Calculated properties

| formula | space group | system | functional | result | measured |
|---|---|---|---|---|---|
| Al3SbTe3 | Cm | temperature: 300 | Boltzmann equation in PET-MAD, on a structure that the potential relaxed and DFT didn't | off-diagonal share of the lattice thermal conductivity at room temperature in an MLIP-based BTE calculation 0.00 %; relative weight of the four-phonon channel in the scattering of phonons that carry heat, from MLIP-based Boltzmann transport at room temperature 11.0 %; Λ50 at room temperature (phonon BTE, MLIP) 46.7 nm; phonon thermal conductivity along a at room temperature from the BTE with MLIP force constants 5.34 W m-1 K-1; κL along b at room temperature (BTE, MLIP) 9.37 W m-1 K-1; phonon thermal conductivity along the c axis at room temperature from the BTE with an ML potential 4.88 W m-1 K-1 | - |
| Mg3O4Zn | Pm-3m, No. 221 | - | hybrid DFT (HSE06) | cell volume per atom 9.4 A^3/atom | - |
| GeSi8As7 | P2/m | - | DFT (r2SCAN) | crystal density 3.50 g/cc; energy above the lowest-energy combination of other phases 28 meV/atom; cohesive energy 3.91 eV per atom | - |
| K2PrSbS4 | P21 | - | at 0 K, r2SCAN+rVV10 | maximum clamped Pockels coefficient r^S 45.22 pm/V; maximum clamped electro-optic figure of merit n³r 741.8 pm/V; constant-strain n³r normalised by the permittivity along the field for the most favourable direction 25.48 pm/V | - |
| CrNO2Ti | Cc, No. 9 | - | DFT (PBEsol) | rigidity modulus 104 GPa; Young's modulus 272 GPa | - |
| Ca3ISe3Y | Pm-3m, No. 221 | - | r2SCAN+rVV10 | reflectance contrast between polarisations at 555 nm 0 points | - |
| ThCoBi | F-43m | temperature: 900, bands: hse06, carriers: holes, doping: 19 | strained cells' stresses (r2SCAN) | longitudinal elastic modulus (AMSET input) 173 GPa | - |
| HfTaMn3Co5Sb5 | R3m | - | DFT (r2SCAN) | crystal density 9.21 g/cc; cohesive energy 4.31 eV per atom; density of states at the Fermi level 0.335 per eV per atom | - |
| Al4C4Ca3Mg3O4 | R-3m, No. 166 | temperature: 300, grain: 20 | Boltzmann equation in r2SCAN | r2SCAN BTE lattice thermal conductivity at room temperature, averaged over x, y and z 6.36 W m-1 K-1; minimum over directions of the lattice thermal conductivity κl at room temperature from r2SCAN Boltzmann transport 5.45 W m-1 K-1; max/min LTC anisotropy at room temperature (DFT-r2SCAN + BTE) 1.25; average frequency-normalised phonon linewidth at room temperature (Boltzmann transport, r2SCAN) 2.41 %; Wigner coherence term as a fraction of the total lattice thermal conductivity at room temperature (r2SCAN, Boltzmann transport) 13.21 %; direction-averaged κL (r2SCAN, 300 K, 20 nm grains) 4.2 W m-1 K-1 | - |
| Cs2PdSn2Te9Tl2 | Fmmm, No. 69 | pair: Cs Tl | a learned potential | ML-potential energy change for the most favourable interchange of two atoms (ML-relaxed cells, not DFT-relaxed) 0.19 eV; MLIP energy of the most stable alternative ordering relative to the crystal (smallest cells, or any cell if clearly below the crystal, relaxed with the MLIP but not DFT) 14 meV/atom | - |
| hafnium digermanide (HfGe2) | Fddd, No. 70 | (111) facet | DFT (r2SCAN) | surface energy γ 1.21 J m-2 | - |
| cubic boron monoarsenide | - | - | hybrid DFT (HSE06) | calculated lowest direct bandgap 4.12 eV; calculated band gap in the presence of spin-orbit coupling 1.75 eV; crystal density 5.24 g/cc; energy above the lowest-energy combination of other phases 14 meV/atom | smallest direct gap = 4.12 eV (298 K, ellipsometry), band gap = 1.82 eV (cubic (zinc blende), single crystal, 300 K, UV-visible absorption), density = 5.22 g/cm³ |
| Ca2Th3P4 | R-3m | - | DFT (r2SCAN) | minimum plasma energy over polarizations 1.54 eV; middle principal plasma frequency normalised by the highest 1; flat-surface absorptance averaged over the solar spectrum 56 %; T_vis (daylight, 200 nm thick film) 1 %; plasmonic figure of merit −ε′/ε″ at 555 nm 0.00; reflectance at 555 nm 25 % | - |
| At6Li3Sc | C2/m, No. 12 | - | r2SCAN+rVV10 | crystal density 6.40 g/cc; energy above the lowest-energy combination of other phases 27 meV/atom | - |
| S2Sb2Se(11-20) surface | R3m, No. 160 | - | r2SCAN+rVV10 | surface energy γ 0.41 J m-2 | - |
| 3C-carborundum | F-43m, No. 216 | - | DD-RSH-CAM | calculated excess of the smallest direct bandgap over the fundamental bandgap at the DD-RSH-CAM level 3.51 eV | - |